We ran HSE06+D3 on ordered chalcopyrite zinc tin phosphide (remark: of the electrons alone, at long wavelengths) and found that its refr. index is 3.08 and its optical birefringence is 0.00946.

When orthorhombic PbCuAsS₃ (Pmn2₁, No. 31) is calculated with r²SCAN+D3 (remark: of the electrons alone, at long wavelengths), the refr. index is 2.96 and the optical birefringence is 0.0969.

When geikielite (magnesium titanate) is calculated with LDA (remark: of the electrons alone, at long wavelengths), the refr. index is 2.18 and the optical birefringence is 0.293. As measured, MgTiO3 (R-3) has a refractive index of 2.19 (geikielite (hexagonal), mean index).

When CdCl2-type cobalt(II) chloride (R-3m, No. 166) is calculated with HSEsol (remark: of the electrons alone, at long wavelengths), the refr. index is 1.80 and the optical birefringence is 0.259. Measurements on it find a refractive index of 1.51 (at 630 nm).

We ran PBE+D3 on orthorhombic indium(I) bromide (Cmcm, No. 63) (remark: of the electrons alone, at long wavelengths) and found that its refr. index is 2.80 and its optical birefringence is 0.334.

When cubic barium stannate (Pm-3m, No. 221) is calculated with r2SCAN (remark: of the electrons alone, at long wavelengths), the refr. index is 2.09 and the optical birefringence is 0.000. Experimentally, BaSnO3 (Pm-3m) has a refractive index of 2.09 (cubic perovskite, single crystal, at 600 nm).

We ran LDA on scheelite-type sodium periodate (remark: of the electrons alone, at long wavelengths) and found that its refr. index is 1.90 and its optical birefringence is 0.0757. In experiments on it, the refractive index is 1.705 (H0_4, tetragonal, at 589 nm, in the basal plane).

We ran revPBE+D3 on cubic scandium fluoride (remark: of the electrons alone, at long wavelengths) and found that its refr. index is 1.49 and its optical birefringence is 0.000. In experiments on it, the refractive index is 1.4 (single crystal, refractometry at 589 nm).

We ran BLYP on BaSO4 (Pnma) (remark: of the electrons alone, at long wavelengths) and found that its refr. index is 1.65 and its optical birefringence is 0.0132. Measurements on BaSO4 (Pnma) find a refractive index of 1.637 (single value) and a size of the birefringence of 0.012 (barytes, at 589 nm, gamma minus alpha).

We ran revPBE+D3 on Dy-211 (BaDy₂CuO₅) (remark: of the electrons alone, at long wavelengths) and found that its refr. index is 2.53 and its optical birefringence is 0.496.

When zinc-blende cadmium telluride is calculated with r²SCAN0 (remark: of the electrons alone, at long wavelengths), the refr. index is 2.56 and the optical birefringence is 0.000. When it is measured, the refractive index is 2.7 (mid-IR optics).

When green phase BaTm₂CuO₅ is calculated with PBEsol (remark: of the electrons alone, at long wavelengths), the refr. index is 2.66 and the optical birefringence is 0.673.